Simulation summary

| crystal | space group | case | method | remark | result | experimental value |
|---|---|---|---|---|---|---|
| CsBiIn$_{2}$Br$_{6}$ | R3, No. 146 | - | r2SCAN+rVV10 | - | electric field gradient (EFG) V$_{zz}$ at cesium nuclei 1.82 ×10²¹ V/m²; Cs quadrupolar asymmetry parameter η$_{Q}$ 0.00; Cs quadrupolar coupling constant C$_{Q}$ (absolute value) 0.151 MHz; highest Cs NQR frequency 0.032 MHz; electric field gradient (EFG) V$_{zz}$ at bismuth nuclei -0.60 ×10²¹ V/m²; Bi quadrupolar asymmetry parameter η$_{Q}$ 0.00 | - |
| Ca$_{2}$CrH$_{6}$ | Fm$\bar{3}$m, No. 225 | - | DFT (r2SCAN) | - | L* 45; a* value 1; colour coordinate b* -4; C* 4 | - |
| VAl$_{13}$ | C2/m, No. 12 | - | DFT (r2SCAN) | - | stiffness coefficient c$_{44}$ 35.7 GPa; stiffness coefficient c$_{55}$ 53.1 GPa; stiffness coefficient c$_{66}$ 52.0 GPa; stiffness coefficient c$_{15}$ 0.7 GPa; stiffness coefficient c$_{25}$ 11.5 GPa; stiffness coefficient c$_{35}$ 1.6 GPa | - |
| Y3Mg3PtGa2 | P-62m | - | DFT (r2SCAN) | - | interband contribution to ε$_{2}$ at 0.5 eV 54; interband contribution to ε$_{2}$ at 0.75 eV 40; interband contribution to ε$_{2}$ at 1 eV 26; interband contribution to ε$_{2}$ at 1.25 eV 21; interband contribution to ε$_{2}$ at 1.5 eV 19; interband contribution to ε$_{2}$ at 2 eV 23 | - |
| Au$_{2}$MnSn | P4/mmm, No. 123 | - | DFT (r2SCAN) | metallic, and in good metals electrons carry most of the heat | B/G 5.84; longitudinal acoustic velocity 3.15 km/s; transverse sound velocity 1.17 km/s; average elastic wave velocity v$_{m}$ 1.33 km/s; characteristic Debye temperature Θ 149 K; theoretical minimum κ$_{L}$ 0.43 W m⁻¹ K⁻¹ | - |
| Pt$_{2}$O$_{3}$F$_{2}$ | P$\bar{1}$, No. 2 | - | DFT (r2SCAN) | - | stiffness coefficient c$_{45}$ 2.7 GPa; stiffness coefficient c$_{46}$ 3.6 GPa; stiffness coefficient c$_{56}$ 2.2 GPa | - |
| MnVSbO6 | Pbcn | - | r2SCAN+U | - | number of electrons in occupied 5p states per Sb atom 1.0; occupied Sb 5p band centre relative to the VBM -6.34 eV; number of electrons in occupied 2p states per O atom 5.0; occupied O 2p band centre relative to the VBM -4.02 eV | - |
| TaMnRuAl | P4mm | - | DFT (r2SCAN) | - | intensity reflection coefficient at 450 nm 49 %; intensity reflection coefficient at 550 nm 52 %; intensity reflection coefficient at 633 nm 54 %; intensity reflection coefficient at 650 nm 54 % | - |
| CuAlTe2 | I-42d | - | DFT (r2SCAN) | - | r2SCAN gap without SOC 1.72 eV | band gap = 2.06 eV |
| Mn$_{6}$GeSi | P4/mmm, No. 123 | - | DFT (r2SCAN) | - | product of resistivity and electron mean free path along the least favourable axis 30.1 ×10⁻¹⁶ Ω m²; current spin polarisation P -37 % | - |
| BiFe$_{2}$OsO$_{8}$ | Cmmm, No. 65 | - | hybrid DFT (HSE06) | - | theoretical E$_{g}$^dir 0.87 eV | - |
| C$_{13}$H$_{14}$N$_{2}$O | P$\bar{1}$, No. 2 | - | r2SCAN+rVV10 | - | electric field gradient (EFG) V$_{zz}$ at oxygen nuclei -13.9 ×10²¹ V/m²; O quadrupolar asymmetry parameter η$_{Q}$ 0.23; O quadrupolar coupling constant C$_{Q}$ (absolute value) 8.62 MHz; highest O NQR frequency 2.56 MHz | - |
| La$_{3}$Pd$_{2}$Ge$_{3}$ | Cmcm, No. 63 | - | DFT (r2SCAN) | - | ⟨ε$_{2}$^inter⟩ (800–2500 nm) 26 | - |
| C$_{2}$H$_{6}$P$_{2}$S$_{6}$ | P2$_{1}$/c, No. 14 | - | r2SCAN+rVV10 | - | number of electrons in occupied 2p states per C atom 3.4; occupied C 2p band centre relative to the VBM -5.29 eV; number of electrons in occupied 1s states per H atom 0.7; occupied H 1s band centre relative to the VBM -5.94 eV; number of electrons in occupied 3p states per P atom 2.8; number of electrons in occupied 3p states per S atom 4.4 | - |
| Ni$_{5}$Sn | C2/m, No. 12 | - | DFT (r2SCAN) | metallic, and in good metals electrons carry most of the heat | B/G 2.66; longitudinal acoustic velocity 5.43 km/s; transverse sound velocity 2.72 km/s; average elastic wave velocity v$_{m}$ 3.05 km/s; characteristic Debye temperature Θ 397 K; theoretical minimum κ$_{L}$ 1.2 W m⁻¹ K⁻¹ | - |
| Mg$_{3}$NbFe$_{8}$ | R3m, No. 160 | - | DFT (r2SCAN) | - | B$_{0}$ 112 GPa | - |
| Sr$_{3}$Ni$_{4}$Si$_{4}$ | Immm, No. 71 | - | DFT (r2SCAN) | - | interband contribution to ε$_{2}$ at 3 eV 6.7; interband contribution to ε$_{2}$ at 5 eV 6.5 | - |
| Ca$_{3}$ZrTa$_{3}$N$_{8}$ | R$\bar{3}$m, No. 166 | - | DFT (r2SCAN) | - | ω$_{p}$ 3.12 eV; √⟨v_F²⟩ 5.67 ×10⁵ m/s; resistivity–mean free path product (ρλ) 28.7 ×10⁻¹⁶ Ω m²; minimum plasma frequency 2.88 eV; maximum Drude plasma frequency 3.24 eV; ρλ along the most favorable axis 27.2 ×10⁻¹⁶ Ω m² | - |
| Hf2RhPd | C2/m | - | DFT (r2SCAN) | - | intensity reflection coefficient at 450 nm 47 %; intensity reflection coefficient at 550 nm 53 %; intensity reflection coefficient at 633 nm 51 %; intensity reflection coefficient at 650 nm 51 % | - |
| Ba2ScZn3Sn4 | P-4m2 | - | DFT (r2SCAN) | metallic, and in good metals electrons carry most of the heat | B/G 1.73; longitudinal acoustic velocity 3.77 km/s; transverse sound velocity 2.16 km/s; average elastic wave velocity v$_{m}$ 2.40 km/s; characteristic Debye temperature Θ 238 K; theoretical minimum κ$_{L}$ 0.50 W m⁻¹ K⁻¹ | - |
| CePdCuGe$_{2}$ | I$\bar{4}$m2, No. 119 | - | DFT (r2SCAN) | - | ω$_{p}$ 3.90 eV; √⟨v_F²⟩ 4.58 ×10⁵ m/s; resistivity–mean free path product (ρλ) 15.9 ×10⁻¹⁶ Ω m²; minimum plasma frequency 3.51 eV; maximum Drude plasma frequency 4.57 eV; ρλ along the most favorable axis 11.1 ×10⁻¹⁶ Ω m² | - |
| Cu$_{3}$ScS$_{3}$ | R$\bar{3}$, No. 148 | - | DFT (r2SCAN) | - | electron band mass 1.10 mₑ | - |
| Ti$_{4}$GaSbN$_{2}$ | P$\bar{6}$m2, No. 187 | Sb-121 Mossbauer data | DFT (r2SCAN) | - | antimony isomer shift referenced to InSb 0.26 mm/s; quadrupolar coupling constant at the Sb nucleus 9.21 mm/s; electric field gradient (EFG) V$_{zz}$ at antimony nuclei -21.0 ×10²¹ V/m²; Sb quadrupolar asymmetry parameter η$_{Q}$ 0.00 | - |
| Sc$_{10}$RuPd$_{3}$ | P6$_{3}$/mmc, No. 194 | Ru-99 Mossbauer data | DFT (r2SCAN) | - | Ru IS vs. Ru metal 0.53 mm/s; quadrupolar coupling constant at the Ru nucleus 0.70 mm/s; electric field gradient (EFG) V$_{zz}$ at ruthenium nuclei 9.05 ×10²¹ V/m²; Ru quadrupolar asymmetry parameter η$_{Q}$ 0.00 | - |